We ran PET-OMat, anharmonic (SCPH), static frequency at 300 K, on a structure that the potential relaxed and DFT didn't on ThAsF [P4/nmm] (temperature: 300) and found that its static frequency of the lowest-lying zone-centre optic mode at room temperature by SCPH with a machine-learning interatomic potential is 52 cm⁻¹. We ran the learned potential PET-MAD, at its own relaxed structure and not DFT's on CsTlI3 [Cm] and found that its equilibrium volume predicted by a machine-learned interatomic potential is 49.41 Å3/atom, its MLIP formation energy (MLIP-relaxed structures) is -0.986 eV per atom and its ML-potential decomposition energy (negative if stable, all structures relaxed with the same potential) is 67 meV per atom. When NaBiS2 [Fd-3m] is calculated with r²SCAN+rVV10, the electron effective mass for density of states calculations is 1.75 m_e, the minimum directional electron effective mass is 0.36 m_e, the largest principal value of the conduction-band effective mass tensor is 0.36 m_e, the CB to CB+1 separation ΔE at the CBM k-point is 0.82 eV, the density of states effective mass of holes mdh is 10.85 m_e and the smallest principal effective mass of holes is 1.84 m_e. When Ni3Sb (Pmmn) is measured, the volume is 13.02 Å³/atom (diffraction). We ran DFT (r2SCAN) on Ni3Sb [I4/mmm] and found that its volume per atom is 12.6 Å3/atom. When Rb2WMo2O10 [P2_12_12_1] is calculated with DFT (r2SCAN) (remark: without LO-TO splitting), the ω_max(Γ) is 996 cm⁻¹. When Y2Ti3O9 [P-3c1] is calculated with DFT (r2SCAN), the enthalpy of formation is -3.51 eV per atom. When AgNO3 [R3m] is calculated with r²SCAN+rVV10, the magnetization M is 0.00 μB per atom. We ran DFT (r2SCAN) on Ra2Rh5B4 [Fmmm] and found that its enthalpy of formation is -0.41 eV per atom. We ran hybrid DFT (HSE06) on GeIBr [Pnma] and found that its calculated E_gap is 2.71 eV. When Sr2VN3 [C2/c] is calculated with DFT (r2SCAN), the effective hole mass mh* along the direction of largest mass is 4.29 m_e, the vertical energy spacing from the valence band edge to the next band below is 0.08 eV, the minimum interband spacing to the next-higher band over near-edge electron states is 0.06 eV, the minimum splitting between the top two valence bands near the VBM is 0.00 eV, the energy separation between the CBM and the opposite-spin conduction band edge is 0.00 eV and the absolute VBM offset between spin channels is 0.00 eV. When YIrP [Pnma] is calculated with DFT (r2SCAN), the magnetization M is 0.00 μB per atom. In experiments on NaAl(PO4)F (C2/c), the density is 3.29 g/cm³ (lacroixite, monoclinic). When NaAl(PO4)F [C2/c] is calculated with DFT (r2SCAN), the crystallographic density Dx is 3.32 g cm⁻³, the decomposition energy (negative if stable) is -22 meV per atom and the cohesive energy of the solid is 5.48 eV per atom. When Ba2AsI [R-3m] is calculated with r²SCAN+rVV10, the crystallographic density Dx is 4.80 g cm⁻³, the decomposition energy (negative if stable) is -69 meV per atom and the cohesive energy of the solid is 4.00 eV per atom. When YPt2In [Fm-3m] (wavelength: 633, thickness: 10) is calculated with DFT-PBEsol, the CIE b* is 28, the CIE 1976 a,b chroma is 32, the integrated solar absorptance A_sol of an optically flat surface is 30 %, the daylight transmittance at a film thickness of 10 nm is 59 %, the width of the hyperbolic energy window is 0.00 eV and the polarised reflectance contrast ΔR at 633 nm is 0 points. When Zn3Se2Br2 [P-4m2] is calculated with r²SCAN+rVV10, the CBM effective mass is 0.21 m_e. When Na3NbO4 (C2/m) is measured, the volume is 12.16 Å³/atom (20 K, diffraction). When Na3NbO4 [R3m] is calculated with DFT (r2SCAN), the volume per atom is 13.1 Å3/atom. We ran DFT (r2SCAN) on Y3Os2Ge3 [Cmcm] and found that its magnetization M is 0.00 μB per atom. We ran r²SCAN, for the best-conducting or the mean polarisation on MgPd4In3 [Im-3m] and found that its lowest plasmon energy for the most conductive or the average polarisation is 11.61 eV. We ran DFT (r2SCAN) on Li4SrN2 [Pmmm] and found that its enthalpy of formation is -0.52 eV per atom. We ran linear response in r²SCAN on MgPdH [P4/mmm] and found that its electron-phonon coupling parameter λel-ph is 0.46. We ran DFT (r2SCAN) on CaNbO3(OH) [Pc] and found that its piezoelectric d coefficient for hydrostatic loading is 9.0 pC/N, its maximum shear-mode piezoelectric charge coefficient is 60.4 pC/N and its maximum thickness-shear electromechanical coupling coefficient k² is 34.3 %. Experiment gives NaAlSi3O8 (albite, P-1) a refractive index of 1.53 (at 589 nm, single value) and a size of the birefringence of 0.008 (single crystal, at 589 nm, maximum birefringence). We ran r²SCAN, of the electrons alone, at long wavelengths on NaAlSi3O8 [P-4] and found that its index of refraction (n) is 1.496 and its n_max − n_min is 0.008. When LiSCN [Cmcm] is calculated with r²SCAN+rVV10, the frequency of the lowest-lying optical mode is 9 cm⁻¹, the max. Gamma-point phonon frequency (incl. LO/TO splitting) is 2128 cm⁻¹, the total hyperbolic bandwidth is 253 cm⁻¹ and the frequency of the softest polar mode is 177 cm⁻¹. We ran r²SCAN+D4 on Hg2SCN [Cm] and found that its min ω_opt(Γ) is 20 cm⁻¹ and its max. Gamma-point phonon frequency (incl. LO/TO splitting) is 2142 cm⁻¹. We ran G₀W₀@r²SCAN on CdZnSi2O6 [C2/c] and found that its calculated minimum direct gap minus fundamental gap from G0W0, excluding exciton binding is 0.00 eV. When K5Br7 [C2/m] is calculated with hybrid DFT (HSE06), the calculated Eg (direct) is 2.48 eV. We ran hybrid DFT (HSE06) on KNaAl2Te4 [P4/mcc] and found that its calculated E_gap is 2.16 eV. When K2CrAs [Cmcm] is calculated with r²SCAN+rVV10, the enthalpy of formation is -0.28 eV per atom. When Na2Ta2O5F2 [P21] is calculated with hybrid DFT (HSE06), the calculated Eg (direct) is 4.57 eV and the calculated band gap in the presence of spin-orbit coupling is 4.48 eV. We ran a calculation of effective masses (r²SCAN on HSE06+D3's structure, without spin-orbit coupling) on ScSeBr [P2_1/m] and found that its smallest principal effective mass of holes is 0.56 m_e, its effective hole mass mh* along the direction of largest mass is 3.59 m_e, its vertical energy spacing from the valence band edge to the next band below is 0.51 eV, its minimum interband spacing to the next-higher band over near-edge electron states is 0.00 eV and its minimum splitting between the top two valence bands near the VBM is 0.07 eV. When MgPdPt3In3 [R-3m] (wavelength: 633, thickness: 10) is calculated with PBEsol, from the optical spectrum, the free-carrier plasma energy is 6.81 eV. We ran r²SCAN+rVV10, Reuss's bound at 300 K on K3BaSbTe [Pmma] and found that its KR (300 K, r2SCAN+rVV10) is 18.8 GPa.